Calculated properties

crystal  symmetry  case  functional  remark  result  observed
La2NiTiO6  R-3  neutral nickel-on-lanthanum antisite defect, 30 atoms per supercell, pure elements as reference  HSE06  not the ground state; doubtful: it includes the strain energy of another functional's geometry  ΔEf 8.97 eV  -
VTaC2  C2/m  -  vdW-DF  doubtful: it includes the strain energy of another functional's geometry  ΔHf -0.60 eV per atom  -
GeS2  Fdd2  Bi substituting for Ge (site 1 of 2), 1 in 12  r2SCAN+D3(BJ)  doubtful: it includes the strain energy of another functional's geometry  ΔE_sub 1.27 eV  -
MAX-phase Nb2GaC  -  -  BEEF-vdW  -  electronic density of states near the Fermi level (within about 0.4 eV) 0.419 states/eV per atom  -
SrPb4SeS4  Imm2  -  r2SCAN  -  mean atomic volume 27.5 Å3/atom  -
Sr2PdCu4Sb3  P-4m2  neutral palladium-on-copper antisite defect (site 2 of 3), 30-atom simulation cell  PBEsol  -  electronic density of states near the Fermi level (within about 0.4 eV) 0.330 states/eV per atom  -
Ba2WO5  Pnma  titanium-on-tungsten substitution, 1/4 substitution  r2SCAN  -  total spin magnetic moment of the cell 2 μ_B; maximum atom-resolved spin moment 0.699 μ_B  -
(010)-oriented IrIn2BiO8 surface  Cmmm  film 3.5 angstroms in thickness  HSE06  not the ground state  E_surf 0.71 J/m2  -
BSe  P-3m1  sheet, 2L  rVV10  -  EA 3.07 eV  -
KFeFCl2  P4/mmm  bromine-on-fluorine substitution, 1/6 substitution  PBEsol  -  total spin magnetic moment of the cell 0.000 μ_B; maximum atom-resolved spin moment 3.308 μ_B  -
KGeCl3  P-1  neutral Cl vacancy (2-fold site), 30-atom cell  LDA  -  total spin magnetic moment of the cell 1 μ_B; maximum atom-resolved spin moment 0.830 μ_B  -
Sr2Mn2O5  Pbam  -  PBEsol0  not the ground state  calculated largest gap near EF 2.389 eV; calculated E_LUMO − E_HOMO 2.389 eV; maximum atom-resolved spin moment 3.352 μ_B  ordered moment = 3.44 μB (for Mn, 20 K, neutron powder diffraction)
(11-20)-oriented CdHg3Se2Te2 surface  R3m  film 8.9 angstroms in thickness  HSE06  -  calculated bandgap 1.45 eV  -
Ca2Cu2AsSb  P-6m2  -  HSEsol  doubtful: the average over energy may be far from the value at the Fermi level itself, and can even change the other way  electronic density of states near the Fermi level (within about 0.4 eV) 0.096 states/eV per atom  -
(010)-oriented Ca3Zn surface  Pnma  film 14.9 angstroms in thickness  OFR2  -  electronic density of states near the Fermi level (within about 0.2 eV) 1.072 states/eV per atom  -
GaAlNAs  P2221  selenium-on-arsenic substitution, 1/8 substitution  r2SCAN+SOC  -  electronic density of states near the Fermi level (within about 0.4 eV) 0.067 states/eV per atom  -
ordered Zr0.4Ti0.6N  Immm  neutral boron interstitial, 50-atom simulation cell  r2SCAN  -  electronic density of states near the Fermi level (within about 0.4 eV) 0.384 states/eV per atom  -
(110)-oriented Sc2CrF8 surface  C2/m  film 5.1 angstroms in thickness  r2SCAN+rVV10  -  maximum atom-resolved spin moment 3.261 μ_B  -
TiCrAs  P-62m  -  r2SCAN  -  electronic density of states near the Fermi level (within about 0.2 eV) 0.582 states/eV per atom  -
(11-20)-oriented 2H-YCuO2 surface  P63/mmc  film 8.8 angstroms in thickness  LDA  doubtful: it includes the strain energy of another functional's geometry  E_surf 1.20 J/m2  -
LaYNi2Ge4  C2  Sb substituting for Ge (site 1 of 4), 1 in 16  LDA  doubtful: it includes the strain energy of another functional's geometry  ΔE_sub 0.47 eV  -
RhNbSe2Te2  Pm  sheet, 2L  LDA  doubtful  work function Φ 5.22 eV  -
Cd4Hg3Te7  Cm  arsenic-on-tellurium substitution (site 1 of 7), 1/21 substitution  r2SCAN  -  cell parameter a 8.007 Å; lattice constant b 4.622 Å; unit-cell edge length c 26.55 Å; doped-site bond distance d_avg, averaged over the 4 nearest neighbours 2.591 Å; volume change per atom -1.211 %  -
SrSn2Se3  -  (010) film, about 11 Å thick, orientation given in the ordered crystal's axes, with sulfur in place of the outermost selenium  PBEsol  -  EA 3.42 eV  -
(100)-oriented TiRh2Al surface  I4/mmm  film 4.1 angstroms in thickness  r2SCAN+rVV10  -  electronic density of states near the Fermi level (within about 0.2 eV) 0.743 states/eV per atom  -
Ba2Ir2S3O  Pm  -  MACE-MPA-0 (machine-learned potential)  -  K0 52 GPa  -
Hf2Al  I4/mcm  -  PBEsol  -  electronic density of states near the Fermi level (within about 0.2 eV) 1.042 states/eV per atom  -
(010)-oriented CaBiO2Cl surface  P21/m  film 6.1 angstroms in thickness  LDA  doubtful: it includes the strain energy of another functional's geometry  E_surf 0.74 J/m2  -
La2ScZn  P4mm  -  HSE06  -  calculated bandgap 0.00 eV  -
VW3CN3  P3m1  -  PBEsol+DMFT  -  maximum long-time d-shell magnetic moment in the paramagnetic phase 0.083 μ_B; maximum short-time (τ = 0) d-shell moment 1.726 μ_B; quasiparticle mass enhancement 1.045  -
Ba3CaGa3  P63/mmc  -  PBEsol  -  electronic density of states near the Fermi level (within about 0.4 eV) 0.606 states/eV per atom  -
KTaO3  Pm-3m  chlorine-on-oxygen substitution, 1/24 substitution  vdW-DF2  doubtful: it includes the strain energy of another functional's geometry  ΔE_sub 3.95 eV  -